DFT results

When the (110) surface plane of BaLa$_{2}$Cu$_{2}$O$_{7}$ [I4/mmm, #139] is calculated with r²SCAN, the specific surface energy is 1.2 J m⁻².
We ran r²SCAN on Sr6MgFe2WO14 [P4/n] and found that its crystal density is 5.78 g/cm^3, its E$_{hull}$ (compound itself excluded from the hull) is 22 meV per atom, its E$_{coh}$ is 5.61 eV per atom and its electronic density of states at the Fermi level N(E$_{F}$) is 0.07 per eV per atom.
We ran r²SCAN on the (10-11) surface plane of KScO$_{2}$ [R-3m, #166] (remark: may be polar) and found that its specific surface energy is 1.4 J m⁻².
We ran r2SCAN+rVV10 on LaIr$_{3}$B$_{2}$ [P6/mmm, #191] and found that its E$_{form}$ is -0.7 eV per atom.
When Cu$_{17}$Te$_{3}$S$_{10}$ [C2, #5] is calculated with r²SCAN, the E$_{form}$ is -0.2 eV per atom.
When Tb$_{5}$ZrN$_{6}$ [P6$_{3}$/mmc, #194] is calculated with r²SCAN, the shear modulus is 124 GPa and the tensile modulus is 304 GPa.
When InGa$_{3}$ [I-42d, #122] is calculated with r2SCAN+rVV10, the E$_{form}$ is 0.1 eV per atom.
When HgAu$_{2}$SnTe$_{4}$ [I-42m, #121] is calculated with r2SCAN+rVV10, the E$_{form}$ is -0.1 eV per atom.
We ran r²SCAN on Fe$_{7}$Pd$_{3}$ [P4/nmm, #129] and found that its crystal density is 9.14 g/cm^3, its E$_{hull}$ (compound itself excluded from the hull) is -2 meV per atom, its E$_{coh}$ is 4.58 eV per atom and its electronic density of states at the Fermi level N(E$_{F}$) is 0.54 per eV per atom.
We ran r²SCAN on Ca$_{2}$Hf$_{2}$ZrC$_{3}$O$_{2}$ [I4/mmm, #139] and found that its average volume per atom is 13 A^3/atom.
When Cu$_{3}$ZnInSnO$_{6}$ [C2, #5] is calculated with HSE, the calculated direct band gap is 1.83 eV, the calculated energy gap including spin-orbit interaction is 1.83 eV, the crystal density is 6.28 g/cm^3 and the E$_{hull}$ (compound itself excluded from the hull) is 8 meV per atom.
We ran r²SCAN on Ta$_{36}$N$_{36}$H [Pm, #6] (treated as non-magnetic) and found that its crystal density is 14.56 g/cm^3, its E$_{coh}$ is 7.61 eV per atom and its electronic density of states at the Fermi level N(E$_{F}$) is 0.128 per eV per atom.
We ran GGA-PBEsol on CaTiN2 [Pmc21] and found that its crystal density is 3.35 g/cm^3 and its E$_{hull}$ (compound itself excluded from the hull) is 83 meV per atom.
When V$_{3}$Rh$_{2}$B$_{4}$ [Immm, #71] is calculated with r²SCAN, the E$_{form}$ is -0.7 eV per atom.
We ran r²SCAN on CsCl-type LaZn [Pm-3m, #221] and found that its magnetization M is 0.0 μB per atom.
When dirubidium carbonate (Rb$_{2}$CO$_{3}$) [P2$_{1}$/c, #14] is calculated with r2SCAN+rVV10, the magnetization M is 0.0 μB per atom.
When Nb29Se6S4 [C2/m] is calculated with r²SCAN, the elongation of the equilibrium crystal shape is 1.23, the degree of flatness of the equilibrium particle shape is 3.54, the fraction of the Wulff shape covered by the predominant {hkl} family is 65 %, the average surface energy of the equilibrium crystal shape is 0.71 J m⁻², the ΔE$_{f}$ (5 nm particle) is -0.368 eV per atom and the Wulff crystal sphericity is 0.67.
When BaSnN2 [P212121] is calculated with r2SCAN+rVV10, the E$_{form}$ is -0.5 eV per atom.
As measured, MoO3 (Pnma) has a band gap of 2.9 eV (direct). We ran HSE on molybdic oxide (MoO$_{3}$) [R-3, #148] and found that its calculated E$_{g}$ is 4.2 eV.
When Ti$_{2}$CBi [Pmmn, #59] (treated as non-magnetic) is calculated with r2SCAN+rVV10, the crystal density is 7.47 g/cm^3, the E$_{coh}$ is 5.70 eV per atom and the electronic density of states at the Fermi level N(E$_{F}$) is 0.358 per eV per atom.
We ran HSE on Na$_{3}$Li$_{3}$Sb$_{2}$ [P3m1, #156] and found that its calculated E$_{g}$ is 1.4 eV.
We ran r²SCAN on Mg$_{5}$RhPd$_{5}$Pb [Pmmm, #47] and found that its shear modulus is 26 GPa and its tensile modulus is 72 GPa.
We ran HSE06 with spin-orbit coupling on Cs$_{2}$Al$_{4}$SiP$_{6}$ [P-4m2, #115] and found that its offset of the lowest direct bandgap above the fundamental bandgap (HSE06 hybrid functional with spin–orbit interaction) is 0.00 eV and its HSE06 band gap reduction due to spin-orbit coupling is 0.00 eV.
When the (11-22) surface plane of Ti$_{5}$Si$_{3}$N [P6$_{3}$/mcm, #193] is calculated with r²SCAN, the work function Φ is 3.8 eV.
When W$_{2}$AlC [P-6m2, #187] is calculated with r²SCAN, the calculated E$_{g}$ is 0.0 eV.
When the (110) surface of OsGe2 [Cmce] is calculated with r2SCAN+rVV10, the work function Φ is 4.8 eV.
When Cd$_{3}$Sn$_{2}$TeI$_{4}$Br$_{4}$ [P-3m1, #164] is calculated with G0W0 with spin-orbit coupling, the calculated E$_{g}$ is 1.3 eV.
We ran r²SCAN on Tm$_{3}$Pt$_{2}$Ga$_{9}$ [Immm, #71] and found that its shear modulus is 58 GPa and its tensile modulus is 147 GPa.
We ran r2SCAN+D4 on (C16H17ONSe)(C16H17O2N) [P1] and found that its average volume per atom is 9 A^3/atom.
When SrZr$_{4}$C$_{3}$N$_{2}$ [R-3m, #166] is calculated with r²SCAN, the E$_{form}$ is -1.2 eV per atom.
In the lab, Mn2CrSbO6 (P21/c) shows a volume of 10.63 Å³/atom (300 K, diffraction). When Mn$_{2}$CrSbO$_{6}$ [P2$_{1}$, #4] is calculated with r2SCAN+U, the average volume per atom is 11 A^3/atom.
We ran r²SCAN on the (110) surface plane of TaNb$_{11}$Si$_{11}$B [Amm2, #38] and found that its specific surface energy is 1.7 J m⁻².